Simulation summary

Ga3Al5N7P (No. 156)
functional: PBEsol
cell volume per atom: 11.8 Å³ per atom

Ti3Ga2 (No. 127)
functional: HSE03
N(E) within ~0.2 eV of EF: 0.880 states/eV per atom
shear modulus (VRH average): 77.06 GPa
Hill-averaged Young's modulus: 193.5 GPa
elastic stiffness constant C11: 238.6 GPa
elastic stiffness constant C12: 56.72 GPa
elastic stiffness constant C13: 113.1 GPa

LaCr2SiGeC (P4mm)
functional: PET-OMat-S (machine-learned potential)
elastic stiffness constant C44: 99.19 GPa
VRH Poisson's ratio: 0.192
polycrystalline longitudinal elastic wave velocity vl: 6.309 km/s
polycrystalline transverse sound velocity: 3.896 km/s
elastic-constant Debye temperature TD: 518.4 K

β-acetonitrile (C2H3N)
functional: rVV10
effective mass of electrons: 1.19 mₑ

SrLa2HfO6 (R-3)
functional: HSE06
K0: 101 GPa

Zn2Ge3O8 (No. 12)
functional: PBEsol
remark: without LO-TO splitting
highest phonon wavenumber at q = 0 (without LO–TO splitting): 742 cm⁻¹

Sc2ZnSb4 (No. 115)
functional: MS0
formation energy: -0.53 eV/atom

Cd4SnSiO8 (P2/m)
functional: HSE06
a-axis length: 5.534 angstrom
length of lattice vector b: 3.073 angstrom
unit cell dimension c: 9.780 angstrom
ρ: 7.239 g/cc
average nearest-neighbor distance: 2.032 angstrom
lattice angle β of the conventional cell: 92.23 deg

Ca6SnSiO2 (No. 123)
functional: r2SCAN
shear modulus (VRH average): 52.71 GPa
Hill-averaged Young's modulus: 123.7 GPa
elastic stiffness constant C11: 135.1 GPa
elastic stiffness constant C12: 24.99 GPa
elastic stiffness constant C13: 29.07 GPa

Si7C3 (No. 8)
functional: r2SCAN
a-axis length: 11.31 angstrom
length of lattice vector b: 3.308 angstrom
unit cell dimension c: 8.525 angstrom
ρ: 2.784 g/cc
average nearest-neighbor distance: 1.942 angstrom
lattice angle β of the conventional cell: 119.5 deg

ScMn2Ga4 (I4/mmm)
functional: WC
magnetization M: 0.59 μB/atom

Kr (No. 225), pressure: 6 GPa
functional: LDA
calculated band-gap energy: 7.35 eV
lab value: Kr (solid) at ambient pressure: band gap 11.6 eV (direct)

Ba2La2O5 (No. 14)
functional: HLE17
remark: doubtful
harmonic mean of the directional hole effective masses: 4.222 mₑ

CdS (No. 156)
functional: MACE-MPA-0 (machine-learned potential)
cell volume per atom: 26.3 Å³ per atom
lab value: CdS (F-43m): volume 24.81 Å³/atom (diffraction)

Y2AgZn4Ga3 (No. 115)
functional: PET-OMat-S (machine-learned potential)
elastic stiffness constant C44: 38.34 GPa
VRH Poisson's ratio: 0.317
polycrystalline longitudinal elastic wave velocity vl: 4.167 km/s
polycrystalline transverse sound velocity: 2.158 km/s
elastic-constant Debye temperature TD: 270.4 K

Cr2B (I4/mcm), -2% biaxial strain in the (001) plane
functional: r2SCAN
N(E) within ~0.2 eV of EF: 0.715 states/eV per atom
elastic strain energy: 14.08 meV/atom
average of the two in-plane principal stresses (tension taken as positive): -12.52 GPa

BeZn2Se2Te (No. 156)
functional: PBEsol
elastic-constant Debye temperature TD: 292.3 K

LaIrPtSi2 (No. 129)
functional: HSE06
calculated band-gap energy: 0.00 eV

Cd7STe6 (No. 160)
functional: PET-OMAD-S (machine-learned potential)
lowest optical-branch frequency at the BZ center (negative for an imaginary mode): 16.51 cm⁻¹

CuB2SiO6 (No. 148)
functional: r2SCAN
ρ: 4.254 g/cc
average nearest-neighbor distance: 1.492 angstrom
a-axis length: 4.496 angstrom
unit cell dimension c: 14.00 angstrom
Cu-site bond length averaged over the 6 nearest neighbours: 2.123 angstrom

Au4Ge (No. 125)
functional: r2SCAN
formation energy: 0.08 eV/atom

La2Ni4InSi3 (No. 115), -3% axial strain in the [100] direction
functional: PBEsol+DMFT
maximum dynamically screened moment of a d shell in the paramagnetic state: 0.091 μ_B
highest instantaneous on-site magnetic moment of the d electrons: 1.010 μ_B
quasiparticle mass enhancement: 1.187

P4SO7 (P-1)
functional: HSE06+D3
calculated band-gap energy: 5.41 eV

MgYCu2 (No. 225)
functional: PBEsol
elastic stiffness constant C44: 25.31 GPa
VRH Poisson's ratio: 0.355
polycrystalline longitudinal elastic wave velocity vl: 4.433 km/s
polycrystalline transverse sound velocity: 2.101 km/s
elastic-constant Debye temperature TD: 270.4 K